Calculated properties

r²SCAN+D3(BJ)-ATM predicts that monoclinic C₂H₆Br₂SSe (P2₁/c) (1 GPa) has a volume of 14.1 Å³ per atom. Measurements on C2H6Br2SSe (P21/c) at ambient pressure find a volume of 14.88 Å³/atom (100 K, diffraction).

PET-OMAD-S (machine-learned potential) predicts that Cs2AgRhCl6 (Fm-3m) has a volume of 25.3 Å³ per atom.